When Bi₂SbTe₅ (space group P3̄m1, #164) is calculated with r²SCAN+rVV10, the volume is 34.2 Å^3/atom.
We ran r²SCANh on Hf₂Sn₄Nb₂O₁₃ (space group P1, #1) and found that its volume is 14.7 Å^3/atom.
When ZnSn2SiO5 (space group P21) is calculated with r²SCAN+rVV10, the volume is 15.5 Å^3/atom.
We ran r2SCAN meta-GGA on Fe5Al8 (space group I-43m) and found that its volume is 13.2 Å^3/atom.
We ran r2SCAN meta-GGA on SrMoSiO6 (space group P-1) and found that its volume is 15.0 Å^3/atom.
We ran r²SCAN+U on grattarolaite (Fe₃O₃(PO₄)) and found that its volume is 11.6 Å^3/atom. Measurements on it find a volume of 11.54 Å³/atom (diffraction).
We ran r2SCAN meta-GGA on PtAu₂MoO₆ (space group Cmmm, #65) and found that its volume is 12.5 Å^3/atom.
When Ni2P2O7 (space group C2/c) is calculated with r²SCAN+U, the volume is 10.9 Å^3/atom. Experimentally, Ni2P2O7 (P21/c) has a volume of 10.71 Å³/atom (diffraction).
We ran r2SCAN meta-GGA on BaAl3Ge (space group I4mm) and found that its volume is 23.1 Å^3/atom.
When TiTaBi2 (space group P-1) is calculated with r²SCAN+rVV10, the volume is 22.5 Å^3/atom.
When Pd₂Ir₂S₅ (space group Pc, #7) is calculated with r²SCAN+rVV10, the volume is 16.3 Å^3/atom.
When NaSrBiO₄ (space group P4₁22, #91) is calculated with HSE06 hybrid DFT, the volume is 16.8 Å^3/atom.
When Tl2WSe4 (space group Pnma) is calculated with r2SCAN meta-GGA, the volume is 32.2 Å^3/atom.
We ran r²SCAN+rVV10 on LaCu₃O₂(CO₃) (space group P1̄, #2) and found that its volume is 12.4 Å^3/atom.
We ran r²SCAN+rVV10 on ZnAl₂SnO₆ (space group Pc, #7) and found that its volume is 10.2 Å^3/atom.
We ran r2SCAN meta-GGA on K3Tl2Sn4 (space group Immm) and found that its volume is 36.7 Å^3/atom.